First-principles data

We ran HSE06 on NaCdAlF6 (space group P6322) and found that its calculated minimum direct energy gap is 7.39 eV. When TlCl (space group Pm-3m) is calculated with HSE06, the calculated minimum direct energy gap is 2.74 eV and the calculated band gap in the presence of spin-orbit coupling is 2.23 eV. Measurements on TlCl (Pm-3m) find a smallest direct gap of 3.42 eV and a band gap of 3.2 eV (single crystal, luminescence excitation spectra). We ran r2SCAN on tetragonal Ba₂CaZrH₂O₄ (space group P4/mmm) and found that its calculated minimum direct energy gap is 3.29 eV. When orthorhombic TaO(AsO₄) (space group Cmc2₁) is calculated with r2SCAN, the calculated minimum direct energy gap is 4.08 eV. We ran HSE06 on CuCdScS3 (space group R3m) and found that its calculated minimum direct energy gap is 2.26 eV. When orthorhombic KGaTe₂ (space group Fdd2) is calculated with r2SCAN+rVV10, the calculated minimum direct energy gap is 1.91 eV. We ran HSE06 on tetragonal ZnIn₂SnSb₄ (space group I-42m) and found that its calculated minimum direct energy gap is 0.41 eV. When monoclinic Ga₃AsSe₃ (space group Cm) is calculated with HSE06, the calculated minimum direct energy gap is 1.36 eV. Experiment gives Ga2.25As0.75Se2.25 (alloy, sphalerite, F-43m) a band gap of 1.7 eV (conductivity and Hall vs temperature). When AuC12F23 (space group P1) is calculated with HSE06, the calculated minimum direct energy gap is 3.86 eV and the calculated band gap in the presence of spin-orbit coupling is 3.84 eV. When cubic Ca₃MgO₄ (space group Pm-3m) is calculated with HSE06, the calculated minimum direct energy gap is 5.02 eV. When rhombohedral RbInTeSe (space group R3m) is calculated with HSE06, the calculated minimum direct energy gap is 1.25 eV and the calculated band gap in the presence of spin-orbit coupling is 0.93 eV. We ran HSE06 on orthorhombic CuZnNiTeO₆ (space group Ibca) and found that its calculated minimum direct energy gap is 3.14 eV.